PbMg₁₅Te₈S₈ (space group No. 5) was studied in HSEsol, where its volume equals 27.6 Å³ per atom.

La4Zn3O9 (space group C2/c) was studied in r²SCAN, where its volume equals 16.7 Å³ per atom.

Within r²SCAN, Y₁₁Mg₉Co₄ (space group No. 65) is found to have a volume of 24.8 Å³ per atom.

Within r²SCAN, MnNiAs (space group Pnma) is found to have a volume of 13.9 Å³ per atom.

Within r²SCAN, Au2ZnAl (space group Fm-3m) is found to have a volume of 15.8 Å³ per atom.

TiNi6Zn5 (space group P2/m) was studied in r²SCAN, where its volume equals 11.8 Å³ per atom.

Within HSE, La2TaNb(PO4)4(SO4)2 (space group P1) is found to have a volume of 15.8 Å³ per atom.

In the lab, Be4TeO7 (F-43m) shows a volume of 9.06 Å³/atom (diffraction). Within HSE, Be4TeO7 (space group F-43m) is found to have a volume of 9.0 Å³ per atom.

Hf₉W₄Se (space group No. 194) was studied in r²SCAN, where its volume equals 20.3 Å³ per atom.

Within r²SCAN, Y₃Pt₄Si₄ (space group No. 71) is found to have a volume of 18.6 Å³ per atom.

Within r²SCAN, Ba5Bi2O2 (space group Pnma) is found to have a volume of 36.1 Å³ per atom.

Within r²SCAN, Hf5ZrN6 (space group P63/mmc) is found to have a volume of 11.7 Å³ per atom.